Simulation summary

Within rigid-ion Morse (force field), Ca2TiO4 [I4/mmm] is found to have a volume of 12 Å³ per atom.
Ta3GaC2 [P63/mmc] was studied in PBEsol, where its density of states within about 0.4 eV of the Fermi level equals 0.222 states/eV per atom.
C50H60N4S2 [P-1] was studied in PET-OMat-S+D3(BJ) (machine-learned potential) (remark: without LO-TO splitting), where its highest zone-center phonon frequency equals 3133 cm⁻¹.
Ti5Al3 [I4/mcm] (at the lattice parameters of Zr5Al3) was studied in r2SCAN, where its mean distance to the nearest neighbour equals 2.859 Å and its mean distance from the Ti site to its first shell of neighbours equals 3.218 Å.
Cd3HgSe4 [R3m] was studied in r2SCAN, where its hole mass (harmonic mean over directions) equals 0.136 m_e, its shear modulus (Hill average) equals 14.83 GPa, its Young's modulus (Hill average) equals 40.57 GPa, its elastic constant C11 equals 76.22 GPa and its elastic constant C12 equals 41.28 GPa.
Mo3MnGa2C2 [P3m1] was studied in PET-OMat-S (machine-learned potential), where its bulk modulus equals 163 GPa.
Ag5PdAl9 [R3] (+3.6% (10-10) biaxial strain) was studied in HSE12s+SOC, where its density of states within about 0.4 eV of the Fermi level equals 0.264 states/eV per atom.
MgSiO3 [P21/c] (+1% (100) biaxial strain) was studied in r2SCAN+D3(BJ), where its volume equals 10 Å³ per atom. Experiment gives unstrained MgSiO3 (Pbca) a volume of 10.40 Å³/atom (diffraction).
Within r2SCAN, Hg3Bi3Te5Se [Cm] is found to have a mean distance to the nearest neighbour of 2.913 Å, a lattice constant a of 7.609 Å, a lattice constant b of 13.37 Å, a lattice constant c of 7.719 Å, a β of the conventional cell of 103.8 ° and a mean distance from the Hg site to its 6 nearest neighbours of 3.215 Å.
K2Cu2STe [Amm2] (on the lattice of Rb2Cu2STe) was studied in HSE06, where its mean distance to the nearest neighbour equals 2.644 Å and its mean distance from the K site to its 9 nearest neighbours equals 3.718 Å.
Within PBEsol, Sc4RuCo [I422] is found to have a volume of 19 Å³ per atom.
LiNbO3-type ZnTiO3 [R3c] was studied in HSE06, where its calculated band gap equals 4.6 eV. Experiment gives ZnTiO3 (R-3) a band gap of 3.06 eV.
ZrAgAl [Imma] was studied in PET-MAD-S 1.6 (machine-learned potential), where its lowest optical phonon at the zone centre (negative if imaginary) equals 85.77 cm⁻¹.
Within HSE06, Cs2GeClBr3 [Immm] (-3% (001) biaxial strain) is found to have a volume of 37 Å³ per atom.
FePt5 [C2/m] (-2% (100) biaxial strain) was studied in PBEsol, where its longest distance from Fe to its first shell of neighbours equals 2.727 Å and its strain normal to the (100) plane equals 2.444 %.
Within rev-vdW-DF2, Sn2TiTe2Se4 [C2/m] (remark: doubtful: it relaxed to a cell whose proportions differ from the given one's by over 8%) is found to have a density of states within about 0.2 eV of the Fermi level of 0.655 states/eV per atom.